Task: estimate the r2SCAN result for omega-Zr in P6/mmm (remark: without LO-TO splitting).
Answer: highest optical phonon frequency at Γ 156 cm⁻¹

Task: estimate the PET-OMAD-S (machine-learned potential) result for CdGeN2 in R-3m (remark: without LO-TO splitting).
Answer: highest optical phonon frequency at Γ 601 cm⁻¹

Q: What does PET-OMAD-S (machine-learned potential) give for AuGa2 in Fm-3m (remark: without LO-TO splitting)?
A: The highest optical phonon frequency at Γ is 146 cm⁻¹.

Experimentally, NaCl (Fm-3m) has a highest zone-centre phonon of 164 cm⁻¹ (film, far-infrared transmission).
Task: estimate the SevenNet-0+D3(BJ) (machine-learned potential) result for B1 NaCl (-1.5% biaxial strain in the (001) plane) (remark: without LO-TO splitting).
Answer: highest optical phonon frequency at Γ 188 cm⁻¹

Task: estimate the PBEsol result for TiMo3 in Cmmm (remark: without LO-TO splitting).
Answer: highest optical phonon frequency at Γ 258 cm⁻¹

Task: estimate the PBEsol result for CdZn2SSe2 in I-4m2 (remark: without LO-TO splitting).
Answer: highest optical phonon frequency at Γ 284 cm⁻¹

As measured, PbTe (Fm-3m) has a highest zone-centre phonon of 18 cm⁻¹ (rock salt, 5 K, optical spectroscopy).
Q: What does LDA give for rock-salt PbTe in Fm-3m (remark: without LO-TO splitting)?
A: The highest optical phonon frequency at Γ is 46 cm⁻¹.

Q: What does PBEsol give for Ta2RhCu in I4/mmm (remark: without LO-TO splitting)?
A: The highest optical phonon frequency at Γ is 208 cm⁻¹.

Q: What does PET-OMAD-S (machine-learned potential) give for ε-ZrH2 (remark: without LO-TO splitting)?
A: The highest optical phonon frequency at Γ is 1252 cm⁻¹.

Experimentally, TiO2 (rutile, P42/mnm) has a highest zone-centre phonon of 826 cm⁻¹ (single crystal, B2g mode).
Q: What does PBEsol give for fluorite TiO2 in Fm-3m (remark: without LO-TO splitting)?
A: The highest optical phonon frequency at Γ is 580 cm⁻¹.

Experiment gives SrSe (Fm-3m) a zone-centre TO phonon of 141 cm⁻¹.
Task: estimate the PET-OMAD-S (machine-learned potential) result for rock-salt SrSe in Fm-3m (remark: without LO-TO splitting).
Answer: highest optical phonon frequency at Γ 135 cm⁻¹

In experiments on MgTiO3 (R-3), the highest zone-centre phonon is 714 cm⁻¹ (powder, 293 K, Raman spectroscopy).
Task: estimate the PBEsol result for geikielite (MgTiO3) (remark: without LO-TO splitting).
Answer: highest optical phonon frequency at Γ 702 cm⁻¹

When SiC (3C (zinc blende), F-43m) is measured, the highest zone-centre phonon is 797.5 cm⁻¹ (292 K, FTIR reflectance).
Task: estimate the PBEsol result for 6H-SiC in P63mc (started as P63mc (form 1)) (remark: without LO-TO splitting).
Answer: highest optical phonon frequency at Γ 931 cm⁻¹

Q: What does PBEsol give for rhombohedral YOF in R-3m (at 2.5 GPa) (remark: without LO-TO splitting)?
A: The highest optical phonon frequency at Γ is 493 cm⁻¹.

In the lab, unstrained CdSe (zincblende, F-43m) shows a zone-centre TO phonon of 169 cm⁻¹ (300 K).
Q: What does PBEsol give for zinc-blende CdSe in F-43m (+0.8% biaxial strain in the (111) plane) (remark: without LO-TO splitting)?
A: The highest optical phonon frequency at Γ is 166 cm⁻¹.

Task: estimate the r2SCAN result for InAuPdAg in P3m1 (remark: without LO-TO splitting).
Answer: highest optical phonon frequency at Γ 185 cm⁻¹